Calculated properties

Formula  Symmetry  System  Functional  Remark  Result  experiment
ZrSSe  P3m1  Cl substituting for Se (site 5 of 5), 1 in 15  rVV10  doubtful: the moment doesn't fit the electron count, so bands are partly filled on this k-mesh  calculated widest gap near the Fermi level 0.213 eV; calculated gap between filled and empty levels 0.000 eV  undoped ZrSSe (alloy, P-3m1): band gap 1.32 eV (optical absorption)
CaY2Pd  P4/mmm  -  GGA-PBEsol  -  density of states within about 0.4 eV of the Fermi level 1.165 states/eV per atom  -
Mg$_{5}$Zr$_{4}$(101) surface  I4/mmm, tetragonal  7.6 Å thick film  r²SCAN  -  surface energy 1.4 J/m2  -
Cd3HgS2Te2  P3m1  (11-20) surface, 8.7 Å film  BEEF-vdW  doubtful: it includes the strain energy of another functional's geometry  surface energy 0.2 J/m2  -